Calculations on Ga7CCl12 [R-3] (at 8 gigapascals) with PET-OMAD-S (machine-learned potential) yield a V/N of 17.8 Å³ per atom.
With HSE, we obtain for Ti2Si3C5 [P3m1] (+1% [0001] uniaxial strain, lateral dimensions fixed) a calculated band-gap energy of 1.89 eV.
With GGA-PBE, we obtain for Li3Fe3NbO8 [R-3m] (-1.5% uniaxial strain parallel to [0001]) a magnetic moment of 0.93 μB per atom.
Calculations on zinc hexafluorostannate (ZnSnF6) [Pm] (-1% (100) biaxial strain) with PBE+D3(BJ) yield a V/N of 13.1 Å³ per atom. When unstrained ZnSnF6 (R-3) is measured, the volume is 13.55 Å³/atom (diffraction).